Calculated properties

According to mTASK, the (100) surface of YSc2N3 in P21/m (11.3 Å film) has a computed min. direct gap of 1.599 eV.

According to TASK, a (110)-oriented surface of sodium tantalum nitride NaTaN2 in I-42d, no. 122 (3.8 Å thick film) has a computed min. direct gap of 2.740 eV.

According to r2SCAN+D3(BJ), ordered HfS0.5Se1.5 in Pmn21, no. 31 has a computed min. direct gap of 0.987 eV. When HfS0.5Se1.5 (alloy, P-3m1) is measured, the band gap is 1.35 eV (300 K, optical absorption edge).

According to HLE16, InSbSnS in R3m, no. 160 (remark: doubtful: the gap is so narrow that the bands may be crossed or inverted) has a computed min. direct gap of 0.570 eV.

At the HISS+SOC level, the potassium aluminum niobium oxide KAl2NbO6 in C2/c, no. 15 shows a computed min. direct gap of 6.636 eV.

According to DFT (LDA), Ag3AsS4 (silver thioarsenate) in I-42m, no. 121 has a computed min. direct gap of 0.497 eV.

According to DFT-PBEsol, a (010)-oriented surface of strontium calcium telluride SrCa2Te3 in Immm, no. 71 (12.8 Å thick film) has a computed min. direct gap of 1.618 eV.

At the HSE12 level, a (100)-oriented surface of barium iodide BaI4 in P-1, no. 2 (11.5 Å thick film) shows a computed min. direct gap of 2.416 eV.

According to MS0, RhClI2 in C2/m, no. 12 has a computed min. direct gap of 1.741 eV.

At the DFT-PBEsol level, chalcopyrite CuBSe2 shows a computed min. direct gap of 1.353 eV.

According to rMS-RPBEl, the ordered RbCl0.2I0.8 (100) surface in Immm, no. 71 (10.0 Å thick film) has a computed min. direct gap of 4.135 eV.

According to DFT-HSE06, a (010)-oriented surface of MgTe (magnesium telluride) in Pmmn, no. 59 (7.0 Å thick film) has a computed min. direct gap of 3.012 eV. Experiment gives bulk MgTe (zincblende, F-43m) a band gap of 3.4 eV (direct, low temperature).